Calculated properties

Q: What does LDA give for MnPTe₃ [C2] (remark: doubtful: it includes the strain energy of another functional's geometry)?
A: The formation energy from the elements is 0.07 eV atom⁻¹.

Q: What does r²SCAN give for In₂NAs [P3m1] (remark: doubtful: it includes the strain energy of another functional's geometry)?
A: The formation energy from the elements is 0.00 eV atom⁻¹.

Q: What does PBEsol give for Ca₂In₂O₅ [Pmm2]?
A: The formation energy from the elements is -2.12 eV atom⁻¹.

Task: estimate the MACE-MPA-0 (machine-learned potential) result for BaSrTi2O6 [Amm2].
Answer: formation energy from the elements -3.26 eV atom⁻¹

Task: estimate the r²SCAN result for Zr2SiN3 [P-3m1].
Answer: formation energy from the elements -1.15 eV atom⁻¹

Task: estimate the PET-OMat-S (machine-learned potential) result for MnBN₂ [P-6m2] (remark: doubtful: it includes the strain energy of another functional's geometry).
Answer: formation energy from the elements 0.00 eV atom⁻¹

In experiments on Mg3As2 (phase not stated), the formation enthalpy is -371.5 kJ/mol, or -0.7701 eV/atom (298 K).
Task: estimate the PET-MAD-S 1.6 (machine-learned potential) result for β-Mg3As2 [P-3m1].
Answer: formation energy from the elements -0.76 eV atom⁻¹

Task: estimate the PBE result for HfNbC₂ [P4/mmm].
Answer: formation energy from the elements -0.80 eV atom⁻¹

Q: What does PBEsol give for In₃Au₅O₄ [C2/m] (remark: doubtful)?
A: The formation energy from the elements is -0.20 eV atom⁻¹.

In the lab, CaTiO3 (Pnma) shows a formation enthalpy of -1660.6 kJ/mol (298 K).
Task: estimate the LDA result for CaTiO₃ [Imma] (remark: doubtful: it includes the strain energy of another functional's geometry).
Answer: formation energy from the elements -3.51 eV atom⁻¹

Task: estimate the PET-OMat-S+D3(BJ) (machine-learned potential) result for LiAl₅S₈ [F-43m].
Answer: formation energy from the elements -1.26 eV atom⁻¹

Q: What does PBE give for PbCd₂Se₃ [Imm2]?
A: The formation energy from the elements is -0.53 eV atom⁻¹.

Q: What does PBEsol give for Ge₇Si₅ [P3m1]?
A: The formation energy from the elements is 0.03 eV atom⁻¹.

Task: estimate the SevenNet-l3i5 (machine-learned potential) result for CdZnO₂ [P3m1].
Answer: formation energy from the elements -1.18 eV atom⁻¹

In the lab, BN (P63mc) shows a formation enthalpy of -263.2 kJ/mol, or -1.364 eV/atom (powder, 298.15 K, fluorine bomb calorimetry).
Q: What does PET-MAD-S 1.6 (machine-learned potential) give for w-BN [P63mc] (remark: doubtful: it includes the strain energy of another functional's geometry)?
A: The formation energy from the elements is -1.34 eV atom⁻¹.

Task: estimate the LDA result for Ta₂Nb₃As₅ [C2/m] (remark: doubtful: it includes the strain energy of another functional's geometry).
Answer: formation energy from the elements -0.25 eV atom⁻¹

Q: What does optB88-vdW give for In₄AlP₅ [R3m]?
A: The formation energy from the elements is -0.31 eV atom⁻¹.

Task: estimate the SevenNet-l3i5 (machine-learned potential) result for TiAl₃O₆ [R3].
Answer: formation energy from the elements -2.91 eV atom⁻¹

Task: estimate the PBE result for BaCaMgTeO₆ [F-43m].
Answer: formation energy from the elements -2.22 eV atom⁻¹

In the lab, NaBr (Fm-3m) shows a formation enthalpy of -359.9 kJ/mol (298 K, thermochemical tables).
Q: What does PET-MAD-S 1.6 (machine-learned potential) give for rock-salt NaBr [Fm-3m]?
A: The formation energy from the elements is -1.91 eV atom⁻¹.

Task: estimate the PET-OMat-S (machine-learned potential) result for Nb₃W₃Co₆Cu [Cm].
Answer: formation energy from the elements -0.06 eV atom⁻¹

Task: estimate the LDA result for Ge₃Sn [Cm] (remark: doubtful: it includes the strain energy of another functional's geometry).
Answer: formation energy from the elements 0.07 eV atom⁻¹

Task: estimate the PBE result for Zr₂TiO₆ [P-3m1].
Answer: formation energy from the elements -3.15 eV atom⁻¹

Task: estimate the PBEsol result for Hf2CoRu2Si4 [Imm2].
Answer: formation energy from the elements -0.50 eV atom⁻¹

Task: estimate the optB88-vdW result for CdZn₄S₃Se₂ [R3m].
Answer: formation energy from the elements -0.87 eV atom⁻¹

Q: What does PBE give for SmCo₄C₄ [P4₂/nmc]?
A: The formation energy from the elements is 0.18 eV atom⁻¹.

Q: What does MACE-MPA-0 (machine-learned potential) give for a two-dimensional structure of TiZrSe₄?
A: The formation energy from the elements is -1.21 eV atom⁻¹.

When ZnSe (F-43m) is measured, the formation enthalpy is -163 kJ/mol.
Q: What does PET-OMAD-S+D3(BJ) (machine-learned potential) give for wurtzite ZnSe [P63mc]?
A: The formation energy from the elements is -0.60 eV atom⁻¹.

Q: What does SevenNet-0+D3(BJ) (machine-learned potential) give for Ba₂AlNbO₆ [Fm-3m]?
A: The formation energy from the elements is -3.01 eV atom⁻¹.

Task: estimate the WC result for TaTi₃Si₄ [Pm] (remark: doubtful: it includes the strain energy of another functional's geometry).
Answer: formation energy from the elements -0.75 eV atom⁻¹

Q: What does PBEsol give for HfSi₃C₂Ge₂ [Pmm2]?
A: The formation energy from the elements is 0.15 eV atom⁻¹.

Task: estimate the MACE-MPA-0 (machine-learned potential) result for Mn₃FeSi₄ [R3].
Answer: formation energy from the elements -0.51 eV atom⁻¹